Computed values

[MACE-MPA-0 (machine-learned potential)] InAlN2 in P3m1, (11-20) surface, 5.0 Å film: specific surface energy = 1.48 J m-2
[DFT (r2SCAN)] orthorhombic AlInMgO4 in Imma, #74, neutral vacant indium site (Va_In), 28-atom supercell, elemental reference states: E_f = 8.57 eV
[hybrid DFT (HSE06)] zinc blende CdS, (110) surface, 12.4-Å-thick slab: computed electronic band gap = 2.57 eV; vs experimental value: bulk CdS (sphalerite, F-43m): band gap 2.42 eV (298 K)
[DFT (PBEsol)] monoclinic ordered In0.5Ga0.5N in Cm, #8, (010) surface, 10.1-Å-thick slab: mean nearest-neighbor separation = 1.959 angstrom, z_max − z_min of the slab's atomic positions = 8.627 angstrom, minimum interatomic distance = 1.840 angstrom
[DFT (PBE)] orthorhombic ordered YTa0.5Nb0.5O4 in C222, #21 (remark: doubtful: it includes the strain energy of another functional's geometry): formation energy referenced to the I-4m2 phases of YNbO4 and YTaO4 = 0.301 meV atom⁻¹
[DFT (PBEsol)] tetragonal Al2GaAs3 in I-4m2, #119, (100) surface, 4.0-Å-thick slab: computed minimum direct band gap = 1.802 eV
[DFT (r2SCAN)] Hg2SSe in P3m1, Sb substituting for S (site 1 of 2), 1 in 8: computed HOMO-LUMO energy gap ΔEHL = 0.000 eV
[rSCAN] RuNi in R-3m, neutral Ru vacancy, 32-atom cell: electronic DOS in a window of about ±0.4 eV centered on the Fermi energy = 1.394 states/eV per atom
[PET-OMAD-S (machine-learned potential)] orthorhombic NbHf4C3N2 in Imm2, #44: B0 = 249 GPa
[DFT (PBEsol)] rutile RhO2, (001) surface, 4.7-Å-thick slab: electron work function = 5.42 eV
[DFT (r2SCAN)] monoclinic ordered Hf0.5Ti0.5IrSi2 in Pm, #6, neutral vacant silicon site (Va_Si) (site 3 of 4), 32-site supercell: average nearest-neighbor outward relaxation at the defect site = -0.111 angstrom, largest atomic shift in the host crystal = 0.672 angstrom
[DFT (PBE)] triclinic Al4Li9 in P-1, #2, silicon replacing aluminum (Si_Al) (site 2 of 2), substitution level 1/8: electronic DOS in a window of about ±0.4 eV centered on the Fermi energy = 0.244 states/eV per atom
[DFT (r2SCAN)] trigonal Pt3S2Se4 in P3m1, #156, neutral vacant sulfur site (Va_S) (site 2 of 2), 36-site supercell: electronic DOS in a window of about ±0.4 eV centered on the Fermi energy = 0.229 states/eV per atom
[r2SCAN+D3(BJ)] monoclinic HfSeS in Cm, #8, 2D sheet, 1L nanosheet: cleavage energy Ecl = 0.32 J m-2
[rVV10] rhombohedral GaAsP2Se6 in R3, #146, 2D sheet, 1L nanosheet: electron affinity χ = 4.44 eV
[DFT (PBE)] orthorhombic FeSb2 in Pnnm, #58, (110) surface, 8.6-Å-thick slab (remark: doubtful): electronic DOS in a window of about ±0.2 eV centered on the Fermi energy = 1.173 states/eV per atom
[DFT (PBEsol)] AlCo, thin (001)-oriented layer, roughly 12 angstroms thick, using the ordered phase's crystallographic axes: electron work function = 4.45 eV
[DFT (PBE)] rhombohedral ordered Na0.5Li0.5Ta0.5Nb0.5O3 in R3, #146: electron band mass = 1.23 mₑ
[DFT (PBEsol)] rhombohedral Al4NiPt3 in R3, #146, neutral vacant aluminum site (Va_Al) (next to 6 Al, 2 Ni and 5 Pt), in-plane biaxial strain of -0.5%, (0001) orientation (pseudocubic {111}), 32-atom simulation cell (remark: doubtful): electronic DOS in a window of about ±0.4 eV centered on the Fermi energy = 0.371 states/eV per atom
[DFT (PBE)] tetragonal Ni2LaAs2 in P4/nmm, #129, (100) surface, 8.4-Å-thick slab: electron work function = 3.95 eV
[DFT (PBE)] Ga3AlAs2Bi2 in Cm, (010) surface, 6.5 Å film: electron affinity χ = 4.50 eV
[DFT (LDA)] monoclinic YLu2LaO6 in Pm, #6: E_f = -3.95 eV/atom
[optB88-vdW] orthorhombic ordered Ge0.5Si0.5O2 in Cmmm, #65, (010) surface, 6.1-Å-thick slab (remark: doubtful: it includes the strain energy of another functional's geometry): specific surface energy = 1.08 J m-2
[hybrid DFT (HSE06)] trigonal PtS2 in P-3m1, #164, 2D sheet, 1L nanosheet: computed electronic band gap = 2.72 eV; vs experimental value: PtS2 (P-3m1): optical gap 1.6 eV (nanostructure, 1 layer)
[PBE+D3(BJ)] SnPtS4 in P2/m (remark: without LO-TO splitting): ω_max(Γ) = 333 cm^-1
[DFT (PBEsol)] monoclinic ordered Zr0.5Hf0.5O2 in P2_1/m, #11, (010) surface, 3.4-Å-thick slab: electron affinity χ = 2.98 eV
[DFT (PBEsol)] wurtzite BN: unit cell dimension a = 2.540 angstrom, unit-cell edge length c = 4.202 angstrom, density ρ = 3.510 g/cm^3, mean nearest-neighbor separation = 1.559 angstrom, minimum interatomic distance = 1.559 angstrom; vs experimental value: a = 2.55, c = 4.213 Å (w-BN, 298 K, X-ray structural analysis), density 3.487 g/cm³ (wurtzite)
[DFT (PBE)] tetragonal Nb4PbCaBa2O12 in I4/mmm, #139 (remark: doubtful: it includes the strain energy of another functional's geometry): E_f = -2.63 eV/atom
[DFT (PBEsol)] trigonal PbGeCSi in P3m1, #156, antimony replacing germanium (Sb_Ge), doped with 11.1% antimony: electronic DOS in a window of about ±0.4 eV centered on the Fermi energy = 0.186 states/eV per atom
[HSE06@PBE] Cd4Se3S in P-43m: computed maximum gap around the Fermi energy = 1.363 eV, computed HOMO-LUMO energy gap ΔEHL = 1.363 eV
[DFT (r2SCAN)] YFePt4 in P-6m2 (remark: doubtful: it includes the strain energy of another functional's geometry): E_f = -0.61 eV/atom
[DFT (PBE)] orthorhombic PtSi in Pnma, #62, (001) surface, 8.9-Å-thick slab: electron work function = 4.70 eV; vs experimental value: PtSi (Pnma): work function 4.97 eV